Crystal, Symmetry, System, Functional, Result, measured
Ta2Se, P4/ncc, -, r2SCAN+rVV10, ΔHf -0.52 eV/atom, -
TiPtSi, F-43m, -, DFT-PBEsol, mean specific surface energy of the Wulff polyhedron 2.00 J/m²; surface area fraction of the dominant form on the equilibrium crystal shape 80 %; flatness of the Wulff polyhedron 1; elongation of the equilibrium morphology 1; equilibrium crystal shape (ECS) sphericity Ψ 0.91; E_f of a 5 nm nanoparticle -0.708 eV/atom, -
IrSi, P2_13, (100) slab, DFT-r2SCAN, workfunction 4.68 eV, IrSi (Pnma): work function 5.08 eV (photoemission in UHV)
GeW2AsSe4, P-6, -, "the study of doping limits (r2SCAN+rVV10, against HSE06's band edges)", "Fermi-level limit for hole doping, measured upward from the top of the valence band -0.50 eV; depth of the n-type pinning level below the bottom of the conduction band -0.06 eV", -
TiPt2Al7, I4/mmm, -, DFT-r2SCAN, mass density 6.30 g/cm^3; atomization energy per atom 4.87 eV/atom; density of states at the Fermi level 0.315 per eV per atom, -
CoAl3O6, R3, -, DFT-r2SCAN, volume 8.5 A^3/atom, -
Cs2Rb3Na2Ag8V5O20, I222, (100) slab, r2SCAN+rVV10, E_vac − E_CBM (semilocal DFT) 3.47 eV; ionization potential (semilocal DFT) 5.42 eV, -
BiAs, R32, -, r2SCAN+D4, net magnetic moment μ 0.00 μB/atom, -